Simulation summary

Zr₂InC MAX phase by r2SCAN+rVV10 -> average volume per atom 18.2 Å³/atom
Ba₂In₂Se₅ [Pbca, no. 61] by SCAN -> average volume per atom 31.4 Å³/atom; vs experiment: volume 30.57 Å³/atom (diffraction)
Ba₂ZnV₂O₈ [P2₁/c, no. 14] by DFT-PBEsol -> average volume per atom 14.9 Å³/atom; vs experiment: volume 15.12 Å³/atom (diffraction)
Li₂In₂GeS₆ [Cc, no. 9] by PBE0 -> average volume per atom 23.1 Å³/atom; vs experiment: volume 22.29 Å³/atom (296 K, diffraction)